Al₃Ga₂Sb₂As₃ [#8], -0.5% isotropic strain within the (001) plane
functional: HISS
calculated band gap: 1.73 eV

Mg3Y3PdSi2 [P-62m]
functional: optB86b-vdW
calculated band gap: 0.00 eV

Fe2Si [P-3m1], +1% biaxial strain in the (0001) plane, other dimensions held
functional: HISS
calculated band gap: 0.00 eV

Rb₂AuI [#166]
functional: SG4
calculated band gap: 3.03 eV

Zn₄As₂IBr [#82]
functional: DD-r2SCANH
calculated band gap: 2.54 eV

Fr2MoCuI6 [Fm-3m]
functional: mBJ
remark: not the ground state
calculated band gap: 0.98 eV

Be₂Mg₂Se₃Te [#160], uniaxial strain ∥ [11̄00]: +1%
functional: r2SCAN
calculated band gap: 1.70 eV

ScInSe₂ [#38], at the lattice parameters of PrInSe₂
functional: MVS
calculated band gap: 0.00 eV

CdSiN₂ [#122], at a pressure of 5 GPa
functional: LDA
calculated band gap: 2.09 eV

HfPtAg₂ [#139]
functional: HSE06
calculated band gap: 0.00 eV

CuCdInS₃ [#8]
functional: HSE06
calculated band gap: 1.13 eV

KHF₂ [#166]
functional: LDA
calculated band gap: 6.59 eV

Cu₄Zn₂Ge₂Se₅S₃ [#1]
functional: evGW0@r2SCAN
calculated band gap: 1.07 eV

Sr2BiI [R-3m]
functional: vdW-DF-cx
calculated band gap: 1.19 eV

HgSO₄ [#31]
functional: rMGGAC
calculated band gap: 2.58 eV
measured: band gap 4.13 eV (298 K, UV-Vis-NIR transmittance)

ordered Sc₀.₅Al₀.₅N [#166], +3% isotropic strain within the (0001) plane
functional: HSE06
calculated band gap: 1.57 eV